crystal  symmetry  case  functional  result  experiment
Mo2Co2Ni  I4/mmm  zinc atom occupying a cobalt lattice site (Zn_Co), substitution level 1/10  DFT (PBEsol)  lattice parameter a 2.598 Å; lattice parameter c 18.41 Å; average of the 12 shortest interatomic distances from the doping site 2.594 Å; lattice volume change on a per-atom basis 0.776 %  -
NaCuO2  C2/m  -  DFT (PBE)  lattice parameter a 6.635 Å; unit-cell parameter b 2.773 Å; lattice parameter c 6.139 Å; β (conventional cell) 120.4 deg  a = 6.351, b = 2.747, c = 6.103 Å (powder, time-of-flight neutron diffraction, on the paper's own axes)
ZrHf3O8  P2/m  -  r2SCAN meta-GGA  lattice parameter a 4.830 Å; unit-cell parameter b 3.219 Å; lattice parameter c 9.661 Å  -
B20 OsSi  -  -  DFT (PBEsol)  lattice parameter a 4.743 Å; calculated density 13.59 g/cm3; average distance from each atom to its closest neighbor 2.376 Å; closest atom–atom distance 2.376 Å  a = 4.729 Å (cubic), density = 13.71 g/cm³ (FeSi type)
Al5P2As3  Imm2  -  DFT (PBEsol)  lattice parameter a 3.962 Å; unit-cell parameter b 19.80 Å; lattice parameter c 5.596 Å; calculated density 3.190 g/cm3; average distance from each atom to its closest neighbor 2.401 Å; closest atom–atom distance 2.375 Å  -
gamma-Ca3P2O8  -  silicon atom occupying a phosphorus lattice site (Si_P), with 12.5% silicon  DFT (PBEsol)  lattice parameter a 5.255 Å; lattice parameter c 18.58 Å; average of the 4 shortest interatomic distances from the doping site 1.632 Å; lattice volume change on a per-atom basis 0.698 %  -
Nb2Cr2CN  P4mm  iron atom occupying a chromium lattice site (Fe_Cr) (next to 1 C), substitution level 1/8  DFT (PBEsol)  lattice parameter a 3.035 Å; lattice parameter c 7.204 Å; average distance from the impurity site to its closest neighbour 1.932 Å; lattice volume change on a per-atom basis -0.247 %  -
In4GaSb5  Cm  Zn substituting for In (site 3 of 4), 1 in 12  DFT (PBEsol)  lattice parameter a 7.833 Å; unit-cell parameter b 4.524 Å; lattice parameter c 18.71 Å; average of the 4 shortest interatomic distances from the doping site 2.626 Å; lattice volume change on a per-atom basis -1.780 %  -
Mg3ZnO4  C2/m  indium atom occupying a zinc lattice site (In_Zn), substitution level 1/4  DFT (PBE)  lattice parameter a 10.16 Å; unit-cell parameter b 3.057 Å; lattice parameter c 5.300 Å; average of the 6 shortest interatomic distances from the doping site 2.256 Å; lattice volume change on a per-atom basis 4.068 %  -
GeSi15  Amm2  indium atom occupying a silicon lattice site (In_Si) (site 4 of 8), substitution level 1/30  DFT (PBEsol)  lattice parameter a 7.727 Å; unit-cell parameter b 7.735 Å; lattice parameter c 11.01 Å; average of the 4 shortest interatomic distances from the doping site 2.526 Å; lattice volume change on a per-atom basis 1.724 %  -
CoRuSi4  P4/mmm  -  DFT (PBEsol)  lattice parameter a 3.727 Å; lattice parameter c 5.895 Å; calculated density 5.523 g/cm3; average distance from each atom to its closest neighbor 2.322 Å; average distance from Ru to its 8 nearest neighbors 2.462 Å  -
ZrGeO4  C2/m  -  DFT (PBEsol)  lattice parameter a 12.10 Å; unit-cell parameter b 3.862 Å; lattice parameter c 7.154 Å; calculated density 4.870 g/cm3; average distance from each atom to its closest neighbor 1.843 Å; β (conventional cell) 111.7 deg  -
Fe2RhCo  Cmcm  -  DFT (PBE)  lattice parameter a 5.863 Å; unit-cell parameter b 8.310 Å; lattice parameter c 4.126 Å; calculated density 9.037 g/cm3; average distance from each atom to its closest neighbor 2.497 Å; closest atom–atom distance 2.487 Å  -
CoPdGeSi  P21  -  DFT (PBEsol)  lattice parameter a 4.695 Å; unit-cell parameter b 4.691 Å; lattice parameter c 4.719 Å; calculated density 8.503 g/cm3; average distance from each atom to its closest neighbor 2.402 Å; β (conventional cell) 90.61 deg  -
Ba3ZrHf2O9  P4/mmm  -  DFT-LDA  lattice parameter a 4.128 Å; lattice parameter c 12.39 Å  -
GeSi4C  P3m1  -  r2SCAN meta-GGA  lattice parameter a 3.656 Å; lattice parameter c 9.016 Å  -
LiCoMnO4  Imma  Fe substituting for Mn, 1 in 4  DFT (PBE)  lattice parameter a 5.724 Å; unit-cell parameter b 5.757 Å; lattice parameter c 8.006 Å; average of the 6 shortest interatomic distances from the doping site 1.911 Å; lattice volume change on a per-atom basis -0.498 %  -
GaAlN2  -  (11-20)-oriented slab, approximately 8 Å thick  DFT (PBEsol)  lattice parameter a 5.100 Å; unit-cell parameter b 5.453 Å; average distance from each atom to its closest neighbor 1.861 Å; thickness excluding van der Waals radii 6.394 Å  -
YRu2Si2  I4/mmm  -  r2SCAN meta-GGA  lattice parameter a 4.168 Å; lattice parameter c 9.534 Å  a = 4.158, c = 9.546 Å (ThCr2Si2-type body-centered tetragonal, quoted experimental structure)
Li4CaN2  I41/amd  Mg substituting for Li (12-fold site), 12.5% Mg  DFT (PBEsol)  lattice parameter a 3.795 Å; lattice parameter c 25.70 Å; average of the 2 shortest interatomic distances from the doping site 1.949 Å; lattice volume change on a per-atom basis 4.661 %  -
Ga3Te2Se  Cm  -  PBE+D3(BJ)  lattice parameter a 16.91 Å; unit-cell parameter b 4.010 Å; lattice parameter c 10.19 Å; calculated density 5.377 g/cm3; average distance from each atom to its closest neighbor 2.521 Å; β (conventional cell) 103.8 deg  -
BaMg2Al2  Cm  gallium atom occupying an aluminum lattice site (Ga_Al) (next to 3 Al and 3 Mg), substitution level 1/12  DFT (PBE)  lattice parameter a 13.62 Å; unit-cell parameter b 4.472 Å; lattice parameter c 10.28 Å; average of the 6 shortest interatomic distances from the doping site 2.816 Å; lattice volume change on a per-atom basis -0.342 %  -
MgZnO2  P3m1  bismuth atom occupying a magnesium lattice site (Bi_Mg), substitution level 1/9  DFT (PBE)  lattice parameter a 3.348 Å; lattice parameter c 5.274 Å; average of the 4 shortest interatomic distances from the doping site 2.263 Å; lattice volume change on a per-atom basis 4.247 %  -
Zn5SSe2Te2  Imm2  gallium atom occupying a zinc lattice site (Ga_Zn) (site 1 of 5), with 10% gallium  r2SCAN meta-GGA  lattice parameter a 4.192 Å; unit-cell parameter b 4.107 Å; lattice parameter c 28.71 Å; average of the 4 shortest interatomic distances from the doping site 2.545 Å; lattice volume change on a per-atom basis 1.786 %  -